First-principles data

Formula; Symmetry; Case; Theory; Remark; Result; experimental value
Zn₃CdSe₄O₁₂; P1̄; -; PBE+D3; doubtful: it includes the strain energy of another functional's geometry; E_f -1.08 eV atom⁻¹; -
CaCN₂; R3̄m; neutral missing C atom (v(C)), calculated in a cell of 52 atoms; r2SCAN+rVV10; -; "cell spin magnetic moment 2 μB; largest atomic spin magnetic moment 0.355 μB"; -
CsRbBr2; P4/mmm; -; PBE0@PBE; -; calculated band gap 5.97 eV; -
Ag₃TaS₂Te₂; Cmm2; -; LDA; -; CBM effective mass 0.98 m0; -
Ga2PAs; C2/m; (100) surface, 13.1 Å film; PBEsol+D3+SOC; -; EA 4.49 eV; -
2H-MoTe2; P63/mmc; sheet, 3 layers; LDA; doubtful; harmonic mean of the directional hole effective masses 1.957 m0; -
CoPd; P63/mmc; -; PBEsol; -; magnetization M 1.12 μ_B/atom; CoPd (Fm-3m): saturation moment per atom = 1.16 μB (extrapolated to 0 K and infinite field, magnetic induction)
InGa3As2P2; Pm; neutral Ga-on-In antisite (next to 4 As), 32-atom cell, from the pure elements; PET-MAD-S 1.6 (machine-learned potential); -; formation energy E_f -0.28 eV; -
SnGe2SSe2; P3m1; (11-20) surface, 5.9 Å film; PBEsol; -; surface energy 0.43 J m-2; -
GaAlNAs; P3m1; neutral As vacancy (next to 3 Al and 1 Ga), 32-atom cell, from the pure elements; r2SCAN+D3(BJ); doubtful: it includes the strain energy of another functional's geometry; formation energy E_f 2.06 eV; -
TaNb₃C₂S₄; -; freestanding sheet; MACE-MPA-0 (machine-learned potential); -; E_mix (reference: Nb₂CS₂ and Ta₂CS₂ sheets of the same type) -5.950 meV/atom; -
SnS₂; -; Se substitutional on S (Se(S)) in a sheet, 1/24 substitution; revPBE+D3(BJ); -; EA 4.88 eV; -
TaWN₂; P3m1; (112̄0)-oriented surface, t_film = 7.6 Å; r²SCAN; doubtful: it includes the strain energy of another functional's geometry; surface energy 1.24 J m-2; -
Au₂AgSn; Cmcm; (001)-oriented surface, t_film = 4.9 Å; r²SCAN; doubtful; DOS within ~0.2 eV of E_F 0.362 states/eV per atom; -
Ge4Si3C; R3m; Sn substituting for Si (site 1 of 3), 1 in 12; vdW-DF-cx; -; DOS within ~0.4 eV of E_F 0.108 states/eV per atom; -
GeSiO4; C2221; neutral Si vacancy, 24-atom cell, from the pure elements; PBE+D3(BJ); doubtful: it includes the strain energy of another functional's geometry; formation energy E_f 14.09 eV; -
antimonselite (Sb₂Se₃); -; freestanding sheet, thickness 1 layer; HSE06@PBE; -; calculated band gap 1.27 eV; bulk Sb2Se3 (Pnma): band gap = 1.2 eV (300 K)
WMoS₄; Cm; freestanding sheet, thickness 1 layer; MACE-MPA-0+D3(BJ) (machine-learned potential); -; cleaving energy 0.54 J m-2; -
chalcopyrite ZnGeP₂; I4̄2d; Sn substitutional on P (Sn(P)), 1/16 substitution; revPBE; doubtful: it includes the strain energy of another functional's geometry; substitution energy 1.60 eV; -
NaLiSi4N6; Cm; -; PBE0; -; calculated band gap 6.78 eV; -
InGaO₃; R3̄; (0001)-oriented surface, t_film = 14.3 Å; PBEsol; -; EA 4.69 eV; -
ZrCrCN; P3m1; (112̄0)-oriented surface, t_film = 7.6 Å; PBEsol; -; "⟨d_NN⟩ 1.948 Å; slab thickness between the outermost nuclei 6.198 Å; shortest interatomic distance d_min 1.788 Å"; -
2H-SiC; P63mc; -; PET-OMat-S (machine-learned potential); -; E_f -0.26 eV atom⁻¹; SiC (3C, F-43m): formation enthalpy = -62.7 kJ/mol (298 K)
B1 PbTe; -; (110)-oriented surface, t_film = 11.6 Å; MS2; -; EA 4.32 eV; PbTe (Fm-3m): electron affinity = 4.6 eV (photoemission)
MnCo₂; P3̄m1; (0001)-oriented surface, t_film = 5.9 Å; PBEsol; doubtful; DOS within ~0.2 eV of E_F 1.609 states/eV per atom; -
AgCuIn4; I422; Pt substituting for Ag, 1 in 4; PBE; -; DOS within ~0.4 eV of E_F 0.399 states/eV per atom; -
WMoN2; P3m1; (11-20) surface, 4.4 Å film; r2SCAN+rVV10; -; surface energy 1.71 J m-2; -
TiPtSiGe; Pmn21; -; PET-OMAD-S (machine-learned potential); -; bulk modulus B_0 144 GPa; -
CGeSi₆; P3m1; -; PBE; -; "unit-cell parameter a 3.697 Å; c-axis length 12.35 Å; ρ 2.876 g/cm3; ⟨d_NN⟩ 2.210 Å; shortest interatomic distance d_min 1.938 Å"; -
Pt₆GaBi; P4/mmm; -; PBE; -; "unit-cell parameter a 4.072 Å; c-axis length 8.051 Å"; -
HfSeTe; -; neutral Te-on-Se antisite defect (Te(Se)) in a sheet, calculated in a cell of 48 atoms; PBE; -; work function Φ 4.73 eV; -
FeCoB₂; Amm2; (010)-oriented surface, t_film = 8.6 Å; r2SCAN+rVV10; -; magnetization M 0.55 μ_B/atom; -